DFT results

DFT-LDA predicts that AlB2-type B2Mg (P6/mmm, no. 191) has an elastic Debye temperature of 1076 K. Measurements on it find a Debye temperature of 900 K (calorimetric, specific heat).
MACE-MPA-0 (machine-learned potential) gives Sr2TiRuO6 (I4/m) an elastic constant C11 of 236.1 GPa, an elastic constant C12 of 107.2 GPa, an elastic constant C13 of 117.5 GPa, an elastic constant C33 of 257.5 GPa and an elastic constant C44 of -48.33 GPa.
GW (G0W0@PBEsol) predicts that antifluorite Li2Te has a theoretical smallest direct gap of 4.444 eV.
DFT (PBEsol) gives Mg2O4Si (P-3m1, no. 164) an electron effective mass of 0.40 m_e.
GLLB-SC gives I2InNaO6 (Pc, no. 7) a theoretical smallest direct gap of 2.032 eV.
DFT (PBEsol) gives HfN2W (P-6m2, no. 187) a volume of 10.6 Å³/atom.
r2SCAN meta-GGA gives Ge2PbSi (P3m1, no. 156) a volume of 26.2 Å³/atom.
DFT-LDA gives C14 Mn2Ti a volume of 11.8 Å³/atom. Measurements on it find a volume of 13.38 Å³/atom (diffraction).